Compound, Symmetry, expt., Method, Remark, Calculated bandgap [eV]
Hg2IBr3, R-3, -, HSE06 hybrid DFT, -, 3.00
CsPbO(CO3), Pm, -, r2SCAN meta-GGA, -, 1.72
BeSiO3, Pbcm, -, HSE06 hybrid DFT, -, 7.58
scandium(III) telluride, R-3m, -, r²SCAN+rVV10, -, 0.72
NaBa2O, Cmme, -, HSE06 hybrid DFT, -, 0.00
SrMg2Br6, C2/m, -, HSE06+D3, -, 5.39
Nd3Ta2N6, I4/mmm, -, DFT (PBE), 4f levels left out, 0.00
Li4UZrN4, P-3m1, -, r2SCAN meta-GGA, -, 0.00
LiCeTl4, P-3m1, -, DFT (PBE), -, 0.00
CoFe2Se4, P21/m, -, r2SCAN meta-GGA, -, 0.00
LiMnWCl6, R3, -, r²SCAN+U, -, 4.14
tantalum dioxide, P2_1/c, "TaO2 (P42/mnm): band gap 0.3 eV (film, spectroscopic ellipsometry)", HSE06 hybrid DFT, -, 0.65